We ran revTPSS on Cu₅Ge₂ [Cmcm] and found that its ΔE_f is 0.01 eV per atom.
We ran HSE06 hybrid DFT on Mg16Cr7AsN24 [Pm] and found that its theoretical E_g is 1.82 eV.
When a (001)-oriented surface of LaBiOSe₂ [P4/nmm] is calculated with r2SCAN+rVV10, the semilocal electron affinity χ = E_vac − E_C is 4.73 eV and the semilocal ionization energy is 5.61 eV.
When Mg₃FeO₄ [C2/m] is calculated with r2SCAN+U, the magnetic moment is 0.00 μB/atom.
When Zr₃Zn₂O [P4₁32] is calculated with r2SCAN meta-GGA, the D_calc is 7.20 g/cm3, the E_compound − E_competing phases is 57 meV atom⁻¹, the cohesive energy E_c is 4.94 eV per atom and the density of states at the Fermi level is 0.69 per eV per atom.
When RbSn₃As₃ [Pnma] is calculated with r2SCAN+rVV10, the magnetic moment is 0.00 μB/atom.
When Ga2GeTe [I-42d] is calculated with HSE06 hybrid DFT, the position of the strongest Raman peak above 50 cm⁻¹ (HSE06) is 174 cm-1, the HSE06-calculated scattering efficiency S of the strongest Raman band above 50 cm⁻¹ is 3949.3 10⁻⁹ per cm and steradian, the HSE06 Raman efficiency summed over all non-longitudinal modes above 50 cm⁻¹ is 12840.4 10⁻⁹ per cm and steradian, the area of the most intense Raman band as a percentage of the total spectral area (HSE06) is 31 % and the highest zone-centre vibrational wavenumber from HSE06, excluding the LO shift is 294 cm-1.
We ran HSE06 hybrid DFT on La₂MgO₄ [Cmce] and found that its theoretical direct gap E_g^dir is 4.67 eV.
We ran r2SCAN meta-GGA on SmAuAs₂ [Pnma] and found that its ΔE_f is -0.87 eV per atom.
We ran r2SCAN meta-GGA on a (213̄1)-oriented surface of Zr₇Co₃ [P6₃mc] (spin polarization neglected) and found that its γ_surf is 1.88 J/m2.
When Mg₂CdZnSe₄ [I4̄2m] is calculated with r2SCAN meta-GGA, the shear modulus G is 19 GPa and the E is 52 GPa.
We ran r2SCAN+rVV10 on a (100)-oriented surface of Hg₅Ga₂Se₈ [I4̄m2] and found that its γ_surf is 0.37 J/m2.
When FeTi₂O₅ [C2/c] (ion: Cu, by: interstitial, directions: 1) is calculated with a learned potential (on structures that it relaxed and DFT didn't), the MLIP migration barrier of interstitial Cu along the lowest-energy path is 0.669 eV.
We ran r2SCAN meta-GGA on a (110)-oriented surface of Th₃Ni₃Sn₄ [I4̄3d] and found that its r2SCAN molecular adsorption energy of H₂S is -0.82 eV.
We ran r2SCANh on Bi₇GaSi₈O₂₈ [C2] and found that its theoretical E_g (with SOC) is 3.17 eV, its D_calc is 6.34 g/cm3 and its E_compound − E_competing phases is 69 meV atom⁻¹.
When Sb3AsS6 [Pmc21] is calculated with vdW-DF-cx, the ΔE_f is -0.27 eV per atom.
When Ba₆CuAg [P3̄1c] is calculated with r2SCAN meta-GGA, the maximum magnetic moment on an individual atom is 0.02 Bohr magnetons, the J_s is 0.00 T and the magnitude of the spin polarisation of the Fermi-level density of states is 0.00 %.
We ran RPBE on Na3SnSb3 [Cm] (remark: +1.24 eV on another face) and found that its RPBE adsorption energy difference ΔE_H − ΔE_OH is 0.77 eV.
We ran r2SCAN meta-GGA on a (132)-oriented surface of La₃InN [Cmcm] and found that its γ_surf is 0.77 J/m2.
When RbSnBr₃ [Pnma] is calculated with rev-vdW-DF2, the average volume per atom is 34.3 A^3/atom.
We ran r2SCAN meta-GGA on LaGaAl₃ [I4mm] and found that its ΔE_f is -0.47 eV per atom.
When fluorine at an interstitial site (Fᵢ) in Mg₂SnGeN₄ [Pmn2₁] is calculated with r2SCAN, against HSE06's band edges, the donor transition level below the conduction band minimum is 1.93 eV, the acceptor ionisation energy (E_A − E_V) is 0.80 eV and the min(E_T − E_V, E_C − E_T) for the deepest defect level is 0.80 eV.
We ran r2SCAN meta-GGA on Nb7B4C4 [Immm] and found that its average volume per atom is 10.9 A^3/atom. Measurements on it find a volume of 10.91 Å³/atom (diffraction).
When a (111)-oriented surface of BaGeMoO₆ [Fddd] is calculated with r2SCAN meta-GGA, the γ_surf is 0.59 J/m2.
We ran r2SCAN meta-GGA on a (001)-oriented surface of Fe₂Co₂Al [I4/mmm] and found that its γ_surf is 2.64 J/m2.
We ran r2SCAN+rVV10 on NbIn [P4/mmm] and found that its magnetic moment is 0.00 μB/atom.
When CdAs₂ [I4₁22] is calculated with G₀W₀@r2SCAN (with r2SCAN's spin-orbit coupling added), the theoretical G0W0+SOC direct band gap is 1.54 eV and the theoretical ΔE_g (direct minus fundamental, SOC-corrected G0W0) is 0.60 eV.
When a (112̄3)-oriented surface of LaNi₄B [P6/mmm] (spin polarization neglected) is calculated with r2SCAN meta-GGA, the γ_surf is 1.75 J/m2.
We ran r2SCAN meta-GGA on Ruddlesden-Popper Sr3Cr2O7 [I4/mmm] and found that its D_calc is 5.46 g/cm3, its cohesive energy E_c is 5.44 eV per atom and its density of states at the Fermi level is 0.403 per eV per atom.
When Mg₆TiO₈ [Fm3̄m] is calculated with r2SCAN meta-GGA, the magnetic moment is 0.00 μB/atom.
When tetragonal KN₃ is calculated with r2SCAN+rVV10, the m_h* along the lightest direction is 1.28 m_e, the hole effective mass in the heaviest direction is 11.36 m_e, the magnitude of the exchange splitting of the valence band edge is 0.00 eV and the splitting between the top two valence bands at the VBM is 0.36 eV.
We ran r2SCAN+rVV10 on CdC₅N₄H₅Cl₃ [P2₁/c] and found that its average volume per atom is 13.2 A^3/atom. In experiments on it, the volume is 13.74 Å³/atom (298 K, diffraction).